DFT results

* LuZn3Hf3F21 in Cmc2_1: PBE0 net magnetic moment 0.00 μB/atom
* HfTa4Ru in P4mm, start: r²SCAN: G₀W₀@r2SCAN lifetime of electrons at 2 eV by G0W0 8.5 fs, inelastic mean free path of electrons at 2 eV by G0W0 2.6 nm, lifetime of holes at 2 eV by G0W0 4.3 fs, inelastic mean free path of holes at 2 eV by G0W0 1.1 nm, inelastic mean free path of electrons at 5 eV by G0W0 0.6 nm
* (As2)(As4S4) in P-4m2, (101) face: r2SCAN+rVV10 surface energy 0.10 J/m2
* 6H-Ba3CaRu2O9: r²SCAN volume 14.7 Å³/atom; vs experimental value: volume = 14.64 Å³/atom (diffraction)